Simulation summary

At the HSE12s level, Co4RhNiAl6 (Imm2, No. 44) (+0.5% uniaxial strain along [001]) shows a net magnetic moment μ of 0.43 Bohr magnetons per atom.
According to GGA-PBEsol, Pt5Al3 (Pbam, No. 55) has an average DOS within approximately ±0.4 eV of the Fermi level of 0.287 states/eV per atom, a G_VRH of 74.70 GPa, a Young's modulus (Voigt–Reuss–Hill average) of 201.7 GPa, a Poisson's ratio νH in the Hill approximation of 0.350, a longitudinal sound velocity vl (polycrystalline) of 4.609 km s⁻¹ and a polycrystalline transverse sound velocity of 2.214 km s⁻¹.
According to HSE06 hybrid DFT, Ga3As2Se (P-3m1) has a calculated bandgap energy of 0.00 eV.
According to mBEEF, WTa2S4Se2 (P3m1, No. 156) has a calculated bandgap energy of 0.00 eV.
At the r2SCAN meta-GGA level, CdTiO3 (Pnma) shows a heat of formation of -2.55 eV/atom. In experiments on CdTiO3 (phase not stated), the formation enthalpy is -1231.8 kJ/mol, or -2.5535 eV/atom (298 K).
According to r2SCAN meta-GGA, sodium indate (R-3m, No. 166) (-2.4% uniaxial strain along [1-100], other dimensions held) has a strain energy Es of 5.618 meV per atom and a uniaxial stress σ (positive in tension) of -5.942 GPa.
At the GGA-PBEsol level, Cd3Be5Se4Te4 (R3m) (remark: doubtful: the gap is so narrow that the bands may be inverted) shows an electron band mass of 0.13 m0.
At the r2SCAN meta-GGA level, In2B2Al3As7 (R3m) (-3% biaxial strain in the (0001) plane) shows an atomic volume of 20.9 A^3/atom.
At the r2SCAN+rVV10 level, V2ClI5 (Amm2, No. 38) shows a net magnetic moment μ of 0.50 Bohr magnetons per atom.
According to MACE-MPA-0+D3(BJ) (machine-learned potential), CaSiP2O8 (C2/c, No. 15) has a lowest q = 0 optical phonon frequency ν_opt (minus sign if imaginary) of 111.2 cm-1.
At the SevenNet-l3i5 (machine-learned potential) level, La5KS8 (I-4, No. 82) (remark: without LO-TO splitting) shows a highest phonon wavenumber at q = 0 (without LO–TO splitting) of 259 cm-1.
According to HISS, Na2Ge4O9 (Pca2_1, No. 29) has an atomic volume of 12.2 A^3/atom. In the lab, Na2Ge4O9 (P-3c1) shows a volume of 11.96 Å³/atom (295 K, diffraction).
At the SevenNet-0 (machine-learned potential) level, BaAg2GeSSe3 (Cm, No. 8) (-2.25% uniaxial strain along [100]) shows an atomic volume of 26.9 A^3/atom.
According to r2SCAN+D3(BJ), niobium pentaiodide (P-1, No. 2) has an atomic volume of 39.0 A^3/atom. As measured, it has a volume of 37.95 Å³/atom (diffraction).
At the SevenNet-l3i5 (machine-learned potential) level, MgY2HfO6 (R3) shows a lowest q = 0 optical phonon frequency ν_opt (minus sign if imaginary) of 139.3 cm-1.
At the HSE06 hybrid DFT level, Gd2Pd6In (P-3m1, No. 164) shows a heat of formation of -0.87 eV/atom.
At the LDA+SOC level, vanadium monoselenide (P6_3/mmc, No. 194) (remark: not the ground state) shows a net magnetic moment μ of 1.16 Bohr magnetons per atom.
At the GFN1-xTB (tight binding) level, 4H-Ge (P63/mmc) shows a lowest q = 0 optical phonon frequency ν_opt (minus sign if imaginary) of 41.84 cm-1.
At the r2SCAN meta-GGA level, CdCr2VO6 (R3, No. 146) shows an a of 5.126 Å, a c of 13.73 Å, a D_calc of 5.793 g/cc and a longest O bond length in the first coordination shell of 2.144 Å.
At the GGA-PBEsol level, MgHg3S4 (R3m, No. 160) (+3% biaxial strain in the (11-20) plane) shows an atomic volume of 25.5 A^3/atom.
According to r2SCAN meta-GGA, Zn2SbTi3O8 (R-3m, No. 166) (on the lattice of Zn2SbNi3O8) has a bulk modulus B0 of 240 GPa.
At the MACE-MPA-0 (machine-learned potential) level, Mg4Zn4S7Se (P3m1, No. 156) shows a bulk modulus B0 of 60 GPa.
At the r2SCAN meta-GGA level, MgMn2HgSTe3 (Pm, No. 6) (remark: not the ground state) shows a D_calc of 5.072 g/cc, a ⟨dNN⟩ of 2.602 Å, an a of 7.608 Å, a cell length b of 4.466 Å, a c of 7.626 Å and a β angle of the conventional unit cell of 108.7 degrees.
According to EAM (force field), dhcp Al (P63/mmc) (+1.5% biaxial strain in the (0001) plane) (remark: without LO-TO splitting) has a highest phonon wavenumber at q = 0 (without LO–TO splitting) of 315 cm-1.